When Fe2P (P-62m) is measured, the ordered moment is 2.2 μB (for Fe, the largest, at the site with five P neighbours, by neutron diffraction) and the saturation moment per atom is 0.98 μB (single crystal, 4.2 K, magnetization along the principal axes). PBE gives barringerite (Fe2P) a maximum on-site magnetic moment of 2.18 μ_B, a volume magnetization μ0M of 1.03 T, an absolute spin polarisation at the Fermi level of 67 % and an energetic preference for ferromagnetism over the lowest-lying alternative ordering of 13 meV per magnetic atom.
Experimentally, Ga1 I3 O9 (P63) has a volume of 14.56 Å³/atom (290 K, diffraction). r2SCAN+rVV10 gives Ga1 I3 O9 (P63) a V/N of 14.2 Å³/atom.